Simulation summary

| compound | space group | system | lab value | method | remark | highest-frequency Γ mode without LO–TO splitting [1/cm] |
|---|---|---|---|---|---|---|
| h-BN | - | under uniaxial strain of +1% in the [11-20] direction | unstrained BN (hexagonal layered (h-BN), P63/mmc): highest zone-centre phonon = 1365 cm⁻¹ (powder, Raman spectroscopy) | GFN1-xTB (tight binding) | without LO-TO splitting | 1242 |
| B20 RuGe | P213, cubic | uniaxial strain ∥ [111]: +2%, transverse dimensions constant | - | BEEF-vdW | without LO-TO splitting | 282 |
| N2 Sc1 Ti2 | Immm, orthorhombic | - | - | PBEsol | without LO-TO splitting | 582 |
| C2 Ge2 Pb3 Sn1 | Pmm2, orthorhombic | +0.8% biaxial strain parallel to (001) | - | PBEsol | without LO-TO splitting | 467 |